| Compound | Symmetry | Case | Functional | Largest spin moment on one atom [μB] | observed |
|---|---|---|---|---|---|
| ThCo$_{2}$As$_{2}$ (100) | P4/nmm | 4.1 Å film | PBEsol | 0.000 | - |
| LiMnO2 | P2/c | - | revPBE | 3.350 | LiMnO2 (Pmmn): ordered moment = 3.69 μB (for Mn, 11 K, neutron powder diffraction) |